- Mg2GeSiN4 in P21, Al substituting for Mg (site 1 of 2), 1 in 8: r2SCAN unit-cell edge length a 5.404 Å, lattice constant b 5.067 Å, cell length c 6.532 Å, mean dopant–neighbour distance over the 4 closest atoms 1.919 Å, relative variation of the volume per atom 0.266 %
- fluorite-type Al2Cu, (110) surface, 8.1 Å film: PBEsol+D3 (remark: doubtful) average DOS within approximately ±0.2 eV of the Fermi level 0.531 states/eV per atom
- Hf2NbTaTiC5 in Imm2: PBEsol V/N 11.3 Å³/atom
- c-Si, neutral vacancy (V_Si), 54-atom cell: PBEsol average outward relaxation of the first-neighbor shell around the defect -0.175 Å, maximum host-atom displacement Δr_max 0.175 Å
- NbWTe3Se, isolated sheet: r2SCAN (remark: doubtful: it includes the strain energy of another functional's geometry) E_form -0.38 eV/atom
- FeSb in P6_3/mmc, no. 194, (11-20) surface, 8.0 Å film: PBEsol average DOS within approximately ±0.2 eV of the Fermi level 1.410 states/eV per atom, spin polarization ratio near the Fermi energy -62.72 %, maximum local spin moment 2.473 Bohr magnetons
- Bi2Sb2SeTe5 in C2/m, no. 12: PET-MAD-S 1.6+D3(BJ) (machine-learned potential) (remark: without LO-TO splitting) maximum zone-center phonon frequency (no LO-TO splitting) 168 cm-1
- LiMg2Ag in Fm-3m, no. 225, (110) surface, 9.4 Å film: WC (remark: doubtful: it includes the strain energy of another functional's geometry) surface energy 0.88 J m-2
- SrZn2Cu3 in P6/mmm, no. 191: PBEsol E_form -0.13 eV/atom
- Zr3Ru3VSi2 in P-62m, no. 189: vdW-DF-C09 average DOS within approximately ±0.4 eV of the Fermi level 0.630 states/eV per atom
- BiSbSTe2, P substituting for Te (next to 2 Bi and 1 Sb) in a sheet, 12.5% P: revPBE (remark: doubtful: the moment doesn't fit the electron count, so bands are partly filled on this k-mesh) total spin moment m_s of the cell 0.561 Bohr magnetons, maximum local spin moment 0.084 Bohr magnetons
- ilmenite-type LiNbO3 in R-3, (0001) surface, 13.9 Å film: LDA ionisation energy 6.99 eV
- B2 RhAl in Pm-3m, no. 221: PBEsol Voigt-Reuss-Hill Poisson ratio ν_VRH 0.288, longitudinal acoustic velocity (polycrystalline average) 6.550 km s⁻¹, shear sound speed (polycrystalline) 3.574 km s⁻¹, Debye temperature (elastic) 503.1 K
- BiTaS2Se2 in Cm, no. 8, isolated sheet, 2 layers: LDA average DOS within approximately ±0.2 eV of the Fermi level 0.237 states/eV per atom
- TlIn in R-3m, no. 166: LAK (remark: doubtful) average DOS within approximately ±0.4 eV of the Fermi level 0.669 states/eV per atom
- GeSb2S4, neutral Ge vacancy in a sheet, 28-atom cell: LDA calculated widest band gap in the vicinity of the Fermi level 0.280 eV, calculated gap between the highest occupied and lowest unoccupied levels 0.280 eV
- Mg5S4Te in I-4m2, no. 119, (100) surface, 4.1 Å film: PBEsol mean nearest-neighbour distance 2.398 Å, z_max − z_min of the slab's atomic positions 4.170 Å, minimum interatomic distance 2.339 Å
- Al2GeSiO7 in Cm, no. 8: MACE-MPA-0+D3(BJ) (machine-learned potential) E_form -2.77 eV/atom
- Be2SeS in P-4m2: r2SCAN V/N 15.8 Å³/atom
- low quartz (SiO2), (10-10) surface, 10.0 Å film: HSE06+D3(BJ) CBM depth below vacuum 3.54 eV [expt.: SiO2 (amorphous): electron affinity 0.9 eV (300 K, approximate)]
- InGaS3 in Cm, no. 8, (010) surface, 5.8 Å film: PBE+D3 calculated bandgap 1.87 eV [expt.: bulk InGaS3 (P61): band gap 2.73 eV (imaging spectroscopic ellipsometry)]
- BiSeCl in Pnma, no. 62: PBE unit-cell edge length a 12.88 Å, lattice constant b 4.158 Å, cell length c 7.803 Å, mass density 5.139 g/cm^3, mean nearest-neighbour distance 2.861 Å, minimum interatomic distance 2.817 Å
- Pb5Se3Te2 in C2/m, no. 12, (100) surface, 6.5 Å film: MACE-MPA-0 (machine-learned potential) surface energy 0.29 J m-2
- Au2AlGa3 in Pn-3m, no. 224: MACE-MPA-0 (machine-learned potential) B_0 77 GPa